DFT-r2SCAN predicts that MgNi2Ge2 in I4/mmm has a volume of 15 Å³/atom.
B3LYP gives Cu2SiSe2S in Cmc21, orthorhombic a volume of 21 Å³/atom.
DFT-r2SCAN gives In2Rh3Y in P-3m1, trigonal a volume of 17 Å³/atom.
Experiment gives In2Se3 (R-3m) a volume of 27.85 Å³/atom (diffraction). r2SCAN+rVV10 gives indium(III) selenide in Cc, monoclinic a volume of 29 Å³/atom.
r2SCAN+rVV10 gives MgCd2Te3 in Imm2 a volume of 34 Å³/atom.
Measurements on HgS (F-43m) find a volume of 25.05 Å³/atom (diffraction). DFT-r2SCAN gives β-HgS in F-43m a volume of 26 Å³/atom.
Experiment gives Mg2BaLi2Ge2 (R-3m) a volume of 22.88 Å³/atom (298 K, diffraction). rev-vdW-DF2 gives Mg2BaLi2Ge2 in R-3m, rhombohedral a volume of 23 Å³/atom.
When Ga2Ir (Cmcm) is measured, the volume is 15.32 Å³/atom (diffraction). r2SCAN+rVV10 predicts that Ga2Ir in Fddd, orthorhombic has a volume of 16 Å³/atom.
DFT-r2SCAN gives Pd4Ca3Ge4 in Immm, orthorhombic a volume of 19 Å³/atom.
DFT-r2SCAN predicts that CuZn3GaS5 in P1 has a volume of 19 Å³/atom.
r2SCAN+U predicts that Li4CrCl6F in F-43m has a volume of 21 Å³/atom.
r2SCAN+rVV10 predicts that SnZrMg2 in P4/nmm, tetragonal has a volume of 22 Å³/atom.